We ran BLYP on ZrIr<sub>2</sub>Ni [P4/mmm, tetragonal] and found that its density of states within about 0.4 eV of the Fermi energy is 0.798 states/eV per atom.
When a W substitutional on Sc (WSc) in Sc<sub>4</sub>Ir<sub>7</sub>Ge<sub>6</sub> [Im-3m, cubic] (1 in 8) is calculated with PBEsol, the density of states within about 0.4 eV of the Fermi energy is 0.446 states/eV per atom.
We ran PBEsol on a neutral vacant Br site (VBr) in a sheet of PtSe<sub>2</sub>Br<sub>2</sub> (20-atom cell) (remark: doubtful) and found that its E<sub>vac</sub> − E<sub>VBM</sub> is 5.87 eV.
We ran PBEsol on a Ga substitutional on Co (GaCo) (site 5 of 7) in Co<sub>7</sub>NiSiGe<sub>3</sub> [Pm, monoclinic] (1 in 14) and found that its density of states within about 0.4 eV of the Fermi energy is 0.928 states/eV per atom, its spin polarization around the Fermi energy is -7.69 %, its total magnetic moment per cell is 2.115 μ_B and its largest single-site spin moment (m<sub>max</sub>) is 0.417 μ_B.
When the (100) surface plane of LaNiAgSi<sub>2</sub> [P4/nmm, tetragonal] (4.2 Å film) is calculated with PBEsol, the calculated bandgap energy is 0.00 eV.
When the (110) surface plane of WRh<sub>8</sub> [I4/mmm, tetragonal] (11.4 Å film) is calculated with GAM, the work function is 4.63 eV.
When HfZn3Ga3 [R-3m] is calculated with PBEsol, the elastic tensor component C<sub>33</sub> is 155.0 GPa, the elastic tensor component C<sub>44</sub> is 36.49 GPa, the Hill-averaged Poisson ratio is 0.259, the polycrystalline longitudinal elastic wave velocity v<sub>l</sub> is 4.435 km s⁻¹, the transverse elastic wave velocity in the polycrystal is 2.528 km s⁻¹ and the Debye temperature Θ<sub>D</sub> from the average sound velocity is 322.7 K.
Experiment gives MgZnO2 (alloy, P63mc) a band gap of 4.5 eV (film). When the (100) surface plane of MgZnO<sub>2</sub> [Pmmn, orthorhombic] (4.5 Å film) is calculated with HSE06, the calculated lowest direct bandgap is 1.189 eV.